Simulation summary

## MnFeCoNi (Pmm2), +1.6% uniaxial strain along [100], other dimensions held
DFT (PBEsol) results
average nearest-neighbour interatomic distance: 2.446 angstrom
shortest center-to-vertex distance in the Fe coordination polyhedron: 2.431 angstrom
maximum first-shell bond length around iron: 2.514 angstrom

## La6CdInC2 (P4/mmm), +1.6% biaxial strain in the (110) plane
DFT (PBEsol) results
out-of-plane strain ε_⊥ for the (110) orientation: -1.243 %

## rhombohedral ordered Sc0.5In0.5N (R-3m), biaxially strained by +1% in the (10-10) plane
PET-OMAD-S+D3(BJ) (machine-learned potential) results
remark: without LO-TO splitting
top zone-centre optical mode: 579 cm^-1

## cubic Ag-Cu-Al compound AgCu2Al (F-43m)
EAM (force field) results
mean atomic volume: 15 Å3/atom

## tetragonal Ni-Au compound Ni5Au3 (I4/mmm), biaxially strained by -2% in the (110) plane
DFT (PBE) results
mean atomic volume: 13 Å3/atom

## trigonal cesium rubidium tin fluoride (CsRbSnF6) (P3m1), biaxially strained by +1% in the (10-10) plane
DFT-LDA results
mean atomic volume: 16 Å3/atom

## orthorhombic ordered Ga0.5Al0.5P (Ima2)
MACE-MPA-0 (machine-learned potential) results
total energy with respect to the R3m-ordered phase: -0.762 meV per atom

## hexagonal InB3N4 (P-6m2)
rVV10 results
electronic DOS in a window of about ±0.2 eV centered on the Fermi energy: 0.086 states/eV per atom

## gallium(II) sulfide (GaS), two-dimensional crystal, ε_biax = +2.4% in plane
r2SCAN meta-GGA results
remark: without LO-TO splitting
top zone-centre optical mode: 357 cm^-1

## orthorhombic Fe-Co-Ni compound FeCoNi2 (Pmm2), +0.5% axial strain in the [001] direction
DFT (PBE) results
electronic DOS in a window of about ±0.2 eV centered on the Fermi energy: 1.027 states/eV per atom
mean Fermi speed: 2.631 10⁵ m/s
electron spin polarization in an energy window around E_F: -70.37 %
max. atomic spin moment m_s: 2.783 μ_B
strain energy: 0.183 meV per atom
longitudinal stress in uniaxial tension (+) or compression (−): 1.114 GPa

## orthorhombic Mn-Pt-Ni compound MnPtNi6 (Pmm2)
DFT (PBEsol) results
magnetization M: 0.9 μ_B/atom

## rhombohedral CuAlSSe (R3m)
PET-MAD-S 1.6 (machine-learned potential) results
mean atomic volume: 20 Å3/atom

## orthorhombic Ti-W-Sn compound TiWSn4 (Fdd2), biaxially strained by +1.5% in the (001) plane
DFT (PBE) results
electronic DOS in a window of about ±0.4 eV centered on the Fermi energy: 0.615 states/eV per atom
strain energy: 5.767 meV per atom
direction-averaged in-plane stress σ_ip (positive for tension): 2.687 GPa

## rhombohedral AlB5N6 (R32), biaxially strained by +2% in the (0001) plane
PBE+D3(BJ) results
calculated bandgap: 3.6 eV

## trigonal Ge2As2Te5 (P-3m1), biaxially strained by -0.8% in the (0001) plane
rev-vdW-DF2 results
calculated minimum vertical band gap: 0.390 eV

## Pu2C3-type lanthanum sesquicarbide
PET-MAD-S 1.6 (machine-learned potential) results
mean atomic volume: 17 Å3/atom
experiment: volume = 17.14 Å³/atom (diffraction)

## tetragonal ordered Hf0.75Zr0.25O2 (P-42m), +1% biaxial strain parallel to (001), zero out-of-plane strain
DFT (PBE) results
calculated minimum vertical band gap: 4.382 eV

## CuAu-ordered Ga0.5Al0.5N
RPBE results
calculated bandgap: 2.7 eV

## trigonal ordered Sn0.25Ge0.25Si0.5O2 (P3), at 8 GPa
r2SCAN meta-GGA results
calculated bandgap: 3.7 eV

## monoclinic indium scandium aluminum oxide (InScAl2O6) (P2_1/c), biaxially strained by +1% in the (001) plane
r2SCAN meta-GGA results
mean atomic volume: 11 Å3/atom

## cubic V-Co-Ni compound V6CoNi (Pm-3), +2% axial strain in the [001] direction
DFT (PBE) results
electronic DOS in a window of about ±0.2 eV centered on the Fermi energy: 1.051 states/eV per atom

## orthorhombic AlGa2PAs2 (Imm2)
PET-OMAD-S (machine-learned potential) results
lowest zone-centre optic mode frequency (negative when imaginary): 71.90 cm^-1

## monoclinic InGaNAs (Pm), biaxially strained by -0.5% in the (001) plane
DFT (PBE) results
electronic DOS in a window of about ±0.4 eV centered on the Fermi energy: 0.117 states/eV per atom
strain energy: 0.508 meV per atom
direction-averaged in-plane stress σ_ip (positive for tension): -0.767 GPa

## tetragonal ordered Sn0.125Ge0.125Si0.75 (P-42m), at 0.5 GPa
PBE0@PBE results
calculated minimum vertical band gap: 1.247 eV